DFT results

As measured, Fe0.6Ni0.4 (alloy, Fm-3m) has an ordered moment of 2.44 μB (polycrystal, for Fe, 298 K, disordered, neutron scattering). When Fe$_3$Ni$_2$ [C2/m, monoclinic] is calculated with PW91, the DOS within ~0.2 eV of E$_F$ is 1.120 states/eV per atom, the DOS spin polarization near E$_F$ is -38.98 % and the largest local spin magnetic moment μ$_{spin}$ is 2.481 μ_B.
When TiNbN$_2$ [Pmm2, orthorhombic] is calculated with LDA, the DOS within ~0.2 eV of E$_F$ is 0.616 states/eV per atom and the Fermi velocity averaged over the Fermi surface is 2.798 10⁵ m/s.
We ran vdW-DF-cx on C15 HfZn$_2$ and found that its DOS within ~0.2 eV of E$_F$ is 1.145 states/eV per atom.
We ran LAK on LiAg$_7$ [Fm-3m, cubic] and found that its DOS within ~0.2 eV of E$_F$ is 0.251 states/eV per atom.
We ran vdW-DF-cx on PdAu [R-3m, rhombohedral] and found that its DOS within ~0.2 eV of E$_F$ is 0.609 states/eV per atom and its Fermi velocity averaged over the Fermi surface is 5.316 10⁵ m/s.
We ran PW91 on a sheet of ZrTi3Te4P2 (+4.5% biaxial strain in its plane) and found that its DOS within ~0.2 eV of E$_F$ is 0.385 states/eV per atom.
When K$_2$ZrWO$_6$ [P4/mmm, tetragonal] (at 9 GPa) is calculated with PBE, the DOS within ~0.2 eV of E$_F$ is 0.098 states/eV per atom.
We ran PBE on Fe$_3$CoB$_4$ [Pm, monoclinic] (uniaxial strain ∥ [010]: +3%) and found that its DOS within ~0.2 eV of E$_F$ is 0.738 states/eV per atom, its DOS spin polarization near E$_F$ is -74.35 %, its largest local spin magnetic moment μ$_{spin}$ is 1.250 μ_B, its E$_{strained}$ − E$_{unstrained}$ is 5.808 meV/atom and its uniaxial stress (tension positive) is 7.498 GPa.
We ran AM05 on ordered HgS$_{0.5}$Te$_{0.5}$ [P4/mmm, tetragonal] (at 3 GPa) and found that its DOS within ~0.2 eV of E$_F$ is 0.404 states/eV per atom, its Fermi velocity averaged over the Fermi surface is 6.908 10⁵ m/s and its relative enthalpy ΔH vs. the P4/nmm polymorph is 33.62 meV/atom.
When GeGa2S4 [R-3m] (at 2 GPa) is calculated with LDA, the DOS within ~0.2 eV of E$_F$ is 0.160 states/eV per atom.
When CoNiSi$_4$ [P4/mmm, tetragonal] ((001) plane strained biaxially by -4.5%) is calculated with WC, the DOS within ~0.2 eV of E$_F$ is 0.172 states/eV per atom.
We ran LDA on AlNbAs$_2$I$_2$ [P2/m, monoclinic] and found that its DOS within ~0.2 eV of E$_F$ is 0.631 states/eV per atom.
We ran r2SCAN+D3(BJ) on TaMoS$_2$Se$_2$ [P-6m2, hexagonal] ((0001) plane strained biaxially by +2.4%) and found that its DOS within ~0.2 eV of E$_F$ is 0.429 states/eV per atom, its E$_{strained}$ − E$_{unstrained}$ is 17.54 meV/atom and its mean in-plane stress (negative in compression) is 5.576 GPa.
Measurements on YS (Fm-3m) find a shear modulus of 48.88 GPa (single crystal, isotropic average of ultrasonic single-crystal elastic constants), a Young's modulus of 125.5 GPa (single crystal, isotropic average of ultrasonic single-crystal elastic constants), a C11 of 250 GPa and a C12 of 20 GPa. We ran PBE on rock-salt yttrium monosulfide and found that its DOS within ~0.2 eV of E$_F$ is 0.466 states/eV per atom, its Fermi velocity averaged over the Fermi surface is 8.553 10⁵ m/s, its shear modulus (VRH average) is 42.36 GPa, its VRH-averaged elastic modulus E is 110.5 GPa, its elastic tensor component C$_{11}$ is 226.5 GPa and its elastic tensor component C$_{12}$ is 28.37 GPa.
We ran WC on CoBC [P-6m2, hexagonal] (at 3 GPa) and found that its DOS within ~0.2 eV of E$_F$ is 1.015 states/eV per atom, its Fermi velocity averaged over the Fermi surface is 1.948 10⁵ m/s, its DOS spin polarization near E$_F$ is -85.68 % and its largest local spin magnetic moment μ$_{spin}$ is 1.529 μ_B.
We ran LDA on RuNi [R-3m, rhombohedral] ((0001) plane strained biaxially by +0.8%) and found that its DOS within ~0.2 eV of E$_F$ is 1.270 states/eV per atom, its Fermi velocity averaged over the Fermi surface is 3.877 10⁵ m/s and its E$_{strained}$ − E$_{unstrained}$ is 2.758 meV/atom.
When GePb3C3Sn [Pm] is calculated with PBEsol, the DOS within ~0.2 eV of E$_F$ is 0.177 states/eV per atom.
We ran PBEsol on Sr$_2$TiMnO$_6$ [P4/mmm, tetragonal] (uniaxial strain ∥ [110]: +2.4%) (remark: not the ground state; doubtful) and found that its DOS within ~0.2 eV of E$_F$ is 0.115 states/eV per atom and its DOS spin polarization near E$_F$ is 95.84 %.
When TiWC$_2$ [Pmm2, orthorhombic] is calculated with AM05, the DOS within ~0.2 eV of E$_F$ is 0.836 states/eV per atom and the Fermi velocity averaged over the Fermi surface is 2.655 10⁵ m/s.
When GaVGe2 [R3m] is calculated with r2SCAN+rVV10, the DOS within ~0.2 eV of E$_F$ is 0.654 states/eV per atom and the Fermi velocity averaged over the Fermi surface is 4.573 10⁵ m/s.
When BaAu$_2$ [P6/mmm, hexagonal] is calculated with r2SCAN+D3(BJ) (remark: doubtful), the DOS within ~0.2 eV of E$_F$ is 0.281 states/eV per atom.
We ran PBEsol on D022 niobium trialuminide [I4/mmm, tetragonal] ((001) plane strained biaxially by +2.25%) and found that its DOS within ~0.2 eV of E$_F$ is 0.140 states/eV per atom, its E$_{strained}$ − E$_{unstrained}$ is 15.62 meV/atom and its mean in-plane stress (negative in compression) is 6.860 GPa.
We ran PBEsol on WReO$_6$ [P4/mmm, tetragonal] and found that its DOS within ~0.2 eV of E$_F$ is 0.169 states/eV per atom, its shear modulus (VRH average) is 129.2 GPa, its VRH-averaged elastic modulus E is 331.1 GPa, its ν$_{VRH}$ is 0.281, its longitudinal wave velocity of the polycrystalline aggregate is 7.720 km s⁻¹ and its shear sound speed (polycrystalline) is 4.260 km s⁻¹.
When η-Cu$_2$In is calculated with PBEsol, the DOS within ~0.2 eV of E$_F$ is 0.199 states/eV per atom.
When Pb$_5$C$_2$Ge$_2$Sn [R3m, rhombohedral] is calculated with PBEsol, the DOS within ~0.2 eV of E$_F$ is 0.459 states/eV per atom.
When ordered W$_{0.5}$Mo$_{0.5}$ [P2$_1$/m, monoclinic] is calculated with LDA, the DOS within ~0.2 eV of E$_F$ is 0.538 states/eV per atom and the Fermi velocity averaged over the Fermi surface is 7.509 10⁵ m/s.
We ran PBEsol on ordered Si$_{0.5}$Sn$_{0.5}$ [R3m, rhombohedral] (strained +1.8% in shear between [1-100] and [11-20]) and found that its DOS within ~0.2 eV of E$_F$ is 0.104 states/eV per atom and its shearing stress is 0.436 GPa.
As measured, ScMnO3 (hexagonal YMnO3 type, P63cm) has an ordered moment of 4 μB (for Mn, approximate, neutron diffraction). When ScMnO$_3$ [R-3c, rhombohedral] is calculated with PBE, the DOS within ~0.2 eV of E$_F$ is 0.121 states/eV per atom, the DOS spin polarization near E$_F$ is 96.17 % and the largest local spin magnetic moment μ$_{spin}$ is 3.272 μ_B.
When an isolated sheet of TaSSe (in-plane strain: +1%, biaxial) is calculated with r2SCAN, the DOS within ~0.2 eV of E$_F$ is 0.792 states/eV per atom, the E$_{strained}$ − E$_{unstrained}$ is 3.181 meV/atom and the mean normal membrane stress (tension positive) is 1.489 N/m.
When NbCrN$_2$ [Pmm2, orthorhombic] is calculated with PBE, the DOS within ~0.2 eV of E$_F$ is 0.459 states/eV per atom and the Fermi velocity averaged over the Fermi surface is 2.686 10⁵ m/s.
When NbWSi4 [Cmmm] is calculated with PBE, the DOS within ~0.2 eV of E$_F$ is 0.261 states/eV per atom.
We ran PBEsol on PtPdSi$_2$ [Pmn2$_1$, orthorhombic] and found that its DOS within ~0.2 eV of E$_F$ is 0.238 states/eV per atom.